DFT results

(11-20)-oriented B1 Ga1 P2 surface in P3m1, No. 156, 7.0 Å film by PET-OMat-S (machine-learned potential) -> E_surf 0.5 J/m²
Ge6 S1 Se6 Sn2 Te1 in Cm, No. 8 by LDA (remark: doubtful) -> electron effective mass m* 0.17 m_e
CdI2-type magnesium diiodide by rVV10 -> volume 35 Å³ per atom [experiment: volume = 34.18 Å³/atom (150 K, diffraction)]
silicon monophosphide in C2/m, No. 12 by rVV10 -> volume 21 Å³ per atom [experiment: SiP (Cmc21): volume = 20.64 Å³/atom (293 K, diffraction)]
(010)-oriented C1 N2 Ta2 W1 surface in Amm2, No. 38, 4.4 Å film by PBEsol -> work function φ 4.3 eV
KF in Fm-3m, (001) surface, 10.8 Å film by PBEsol -> electron affinity 0.8 eV
β-YPS in C2/m, No. 12 by PBEsol -> computed Eg^dir 4.702 eV
MgZn3F8 in Immm by PET-MAD-S 1.6+D3(BJ) (machine-learned potential) -> bulk modulus 113 GPa